First-principles data

Al2SeS in P-6m2, on the lattice of Ga2SeS
functional: r²SCAN
computed minimum direct band gap: 2.644 eV

tetragonal lead titanium oxide in P4mm, No. 99, +1.5% uniaxial strain along [110], other dimensions held
functional: PBEsol0
computed minimum direct band gap: 4.581 eV

ordered GeS0.75Se1.25 in C2, No. 5, +1% biaxial strain in the (001) plane
functional: PBE
computed minimum direct band gap: 1.889 eV

low cristobalite (silicon dioxide)
functional: GW (G0W0@PBEsol)
computed minimum direct band gap: 8.765 eV
experiment: SiO2 (P42/mnm): optical gap 8.75 eV (single crystal, 290 K, optical absorption threshold)

YLiOTe in P3m1, No. 156
functional: GW (G0W0@PBE)
computed minimum direct band gap: 1.409 eV

RDP in P2_1/m, No. 11
functional: HSE06@PBE
computed minimum direct band gap: 6.918 eV

bismuth(III) telluride, nanosheet
functional: HSE06
computed minimum direct band gap: 1.771 eV

Al2PAs in Cm
functional: PBE+SOC
computed minimum direct band gap: 1.754 eV

wurtzite AlN in P63mc, -2.25% uniaxial strain along [11-20], other dimensions held
functional: GW (G0W0@PBE)
computed minimum direct band gap: 5.782 eV
experiment: unstrained AlN (P63mc): band gap 6.0 eV (direct)

zinc-blende AlP in F-43m
functional: HSE06
computed minimum direct band gap: 4.068 eV
experiment: smallest direct gap 3.62 eV (zincblende, 300 K, excitonic gap, photoluminescence)

Li8HfO6 in R-3, No. 148, +2.4% biaxial strain in the (0001) plane
functional: HSE06@PBE
computed minimum direct band gap: 7.050 eV

ordered Ga0.625Al0.375N in P3m1, No. 156, +1% uniaxial strain along [1-100]
functional: WC
computed minimum direct band gap: 2.455 eV

SnGe2Si3N8 in C2/m, +3.6% uniaxial strain along [100], other dimensions held
functional: HSE06@PBE
computed minimum direct band gap: 2.184 eV

ruthenium monosilicide in F-43m, No. 216
functional: HSE06
remark: doubtful: the step to a band edge, which was taken from another method's bands, may not hold here
computed minimum direct band gap: 0.558 eV
experiment: RuSi (P213): band gap 0.26 eV (electrical transport)

LiH2AlCO5 in Imma, No. 74
functional: HSE06@PBE
computed minimum direct band gap: 7.527 eV

HfSiO4 in I41/amd, +1.5% shear strain between [110] and [001]
functional: HSE06@PBE
computed minimum direct band gap: 7.895 eV

KLaSn2O6 in P4/mmm, No. 123, -0.8% biaxial strain in the (100) plane
functional: PBEsol
computed minimum direct band gap: 2.159 eV

RbAgO in I4/mmm, No. 139, on the lattice of CsAgO
functional: HSE06@PBE
computed minimum direct band gap: 2.865 eV

ordered GaP0.6As0.4 in R3m, No. 160
functional: vdW-DF2
computed minimum direct band gap: 0.681 eV
experiment: GaP0.6As0.4 (alloy, F-43m): smallest direct gap 2.16 eV (polycrystal, 1e+17 carriers per cm³, 300 K, electroreflectance)

Mg2CdHg2Te5 in I-4m2, -1.5% biaxial strain in the (110) plane
functional: LDA
computed minimum direct band gap: 0.491 eV

Bi2Te2Se, nanosheet
functional: HSE06
computed minimum direct band gap: 1.778 eV

TaNbV2O10 in Pm, No. 6, +3.38% shear strain between [010] and [100]
functional: HSE06
computed minimum direct band gap: 3.284 eV

NaNSe2 in Imm2
functional: PBE
remark: doubtful: the gap is so narrow that the bands may be crossed or inverted
computed minimum direct band gap: 0.352 eV

SnGe3S2Se2 in Imm2, No. 44
functional: HSE03
computed minimum direct band gap: 0.736 eV

4H-carborundum, +0.75% biaxial strain in the (0001) plane
functional: GFN1-xTB (tight binding)
computed minimum direct band gap: 3.129 eV
experiment: unstrained SiC (3C, F-43m): smallest direct gap 6.0 eV (298 K)

zinc silicon nitride in Pna2_1, No. 33, on the lattice of ZnGeN2
functional: PBEsol
computed minimum direct band gap: 2.765 eV

Zn2TiSnO6 in R3, No. 146
functional: r2SCAN0
computed minimum direct band gap: 5.721 eV

germanium(II) sulfide, nanosheet, +2.4% biaxial strain in its plane
functional: LDA
computed minimum direct band gap: 1.852 eV

yttrium sesquisulfide, nanosheet, on the lattice of Y2Se3
functional: HSE06@PBE
computed minimum direct band gap: 3.880 eV

InGaSSe, nanosheet
functional: PBE+D4
computed minimum direct band gap: 1.306 eV

NaNbS3 in R3c
functional: GW (G0W0@PBE)
computed minimum direct band gap: 1.451 eV

Y2Ga2AlInN6 in P1, No. 1, +1.5% uniaxial strain along [001]
functional: HSE06@PBE
computed minimum direct band gap: 3.511 eV